HfTiTe4 (P2/m); r2SCAN-L; computed band gap Eg: 0.0 eV
Ca2LaScCu2Se6 (No. 2), (2,2) superlattice; r2SCAN; atomic volume: 24 Å3/atom
2H-SnS2 (No. 164); r2SCAN+D3(BJ); computed band gap Eg: 1.8 eV [experiment: band gap = 2.3 eV (hexagonal)]
Ti2AgAu (Pmm2), 1 + 1 superlattice; PBEsol; E_form: -0.2 eV atom⁻¹
V6GaIr (No. 200), (1,1) superlattice; r2SCAN; atomic volume: 13 Å3/atom
Hg2Mg4S2Te3Se (No. 8); PET-OMAD-S (machine-learned potential); E_form: -0.8 eV atom⁻¹
Ta2VFe (No. 123); PBEsol; atomic volume: 14 Å3/atom
LaRhIn2 (No. 63); vdW-DF-cx; density of states within about 0.4 eV of the Fermi energy: 0.479 states/eV per atom
PtTe (No. 194); r2SCAN; E_form: -0.2 eV atom⁻¹
AgGaSe2 (No. 115); RPA@r2SCAN; E_form: -0.5 eV atom⁻¹ [experiment: AgGaSe2 (I-42d): formation enthalpy = -239.4 kJ/mol (298 K, EMF)]
Ru2CoNi2Al3 (R3m); MS0 (remark: doubtful: it includes the strain energy of another functional's geometry); E_form: -0.5 eV atom⁻¹
Ga2AlInSe2S2 (No. 156), (2,2) superlattice; r2SCAN+D3(BJ); atomic volume: 24 Å3/atom
NbS (No. 187); r2SCAN; atomic volume: 16 Å3/atom [experiment: volume = 15.55 Å³/atom (diffraction)]
ScIr3B2 (No. 191); LDA (VWN); density of states within about 0.4 eV of the Fermi energy: 0.424 states/eV per atom
CaMgZn2O2S2 (No. 156), (1,1) superlattice; SevenNet-0 (machine-learned potential); atomic volume: 16 Å3/atom
Zr2Nb2AlGa (No. 99), (1,1) superlattice; r2SCAN; E_form: -0.4 eV atom⁻¹